TM predicts that PtCu3 [P4/nmm] (-2.4% biaxial strain in the (001) plane) has a density of states within about 0.2 eV of the Fermi level of 0.518 states/eV per atom.
GAM gives P4Sc5Se [No. 166] a density of states within about 0.2 eV of the Fermi level of 0.229 states/eV per atom.
HSE06 predicts that A15 CoV3 has a density of states within about 0.2 eV of the Fermi level of 0.340 states/eV per atom.
Experiment gives NpRu2Si2 (I4/mmm) an ordered moment of 1.5 μB (for Np). WC predicts that NpRu2Si2 [No. 139] has a density of states within about 0.2 eV of the Fermi level of 2.053 states/eV per atom, a spin polarisation near the Fermi level of 73.89 % and a largest spin moment on one atom of 3.303 μB.
LDA predicts that Co3Ni5 [No. 119] (same cell size and shape as Rh3Ni5) has a density of states within about 0.2 eV of the Fermi level of 1.422 states/eV per atom, a spin polarisation near the Fermi level of -78.36 % and a largest spin moment on one atom of 1.726 μB.
Experimentally, Sr2FeWO6 (P21/c) has an ordered moment of 3.86 μB (for Fe, 10 K, neutron powder diffraction). LDA+U predicts that SFWO (Sr2FeWO6) [No. 225] has a density of states within about 0.2 eV of the Fermi level of 0.173 states/eV per atom, a spin polarisation near the Fermi level of -99.99 % and a largest spin moment on one atom of 3.992 μB.
mBEEF predicts that Fe5Ge [No. 164] (+1% isotropic strain within the (11-20) plane) has a density of states within about 0.2 eV of the Fermi level of 0.687 states/eV per atom, a spin polarisation near the Fermi level of -40.04 % and a largest spin moment on one atom of 2.563 μB.
MN15-L gives Nb3CoNi2Si3 [P3m1] a density of states within about 0.2 eV of the Fermi level of 0.458 states/eV per atom.